Simulation summary

r²SCAN+D3(BJ) predicts that PAsO4 (Pnma) (-3% biaxial strain in the (100) plane) has a mean electron effective mass of 1.19 electron masses.
MACE-MPA-0 (machine-learned potential) predicts that BiTiO$_3$ (#160) has a lowest optical phonon at the zone centre (negative if imaginary) of 98.12 cm⁻¹.
r²SCAN predicts that PbSrFeBiO$_6$ (#216) (P = 9 GPa) (remark: not the ground state) has a density of states within about 0.2 eV of the Fermi level of 0.075 states/eV per atom, a spin polarisation near the Fermi level of 30.93 % and a largest spin moment on one atom of 4.001 μB.
SCAN gives GaAlN$_2$ (#156) a theoretical band gap of 3.30 eV.
GGA-PBE predicts that Sn$_2$GeSi (#115) (+1% axial strain along [110] at fixed cross-section) has an energy relative to the unstrained cell of 0.608 meV/atom and a uniaxial stress, positive in tension of 0.792 GPa.
MACE-MPA-0 (machine-learned potential) gives defect chalcopyrite CdGa$_2$Se$_4$ (#82) a bulk modulus of 32 GPa. In the lab, it shows a bulk modulus of 41.5 GPa (experimental value quoted from Grzechnik et al.).
SevenNet-0 (machine-learned potential) gives BiSc$_2$InN$_4$ (#123) a shear modulus (Hill average) of 81.21 GPa, a Young's modulus (Hill average) of 211.1 GPa, an elastic constant C11 of 301.1 GPa, an elastic constant C12 of 94.60 GPa, an elastic constant C13 of 118.3 GPa and an elastic constant C33 of 318.6 GPa.
r²SCAN gives face-centered cubic Ru a bulk modulus of 335 GPa. Experiment gives Ru (hcp, P63/mmc) a bulk modulus of 348 GPa (powder, 300 K, diamond-anvil cell x-ray diffraction).
PET-OMAD-S (machine-learned potential) predicts that SnGe6Si (Cm) (+3% biaxial strain in the (001) plane, other dimensions held) has an energy relative to the unstrained cell of 17.96 meV/atom and a mean in-plane stress, positive in tension of 3.731 GPa.
GGA-PBE predicts that HfZrVN$_3$ (#164) has a density of states within about 0.4 eV of the Fermi level of 0.515 states/eV per atom, a spin polarisation near the Fermi level of 19.37 % and a largest spin moment on one atom of 0.668 μB.
GGA-PBE predicts that Li2ZrMoO6 (R3) has a theoretical band gap of 2.70 eV.
SCAN predicts that Cd2SSe (Pm) (remark: doubtful: it includes the strain energy of another functional's geometry) has a formation energy of -0.73 eV per atom.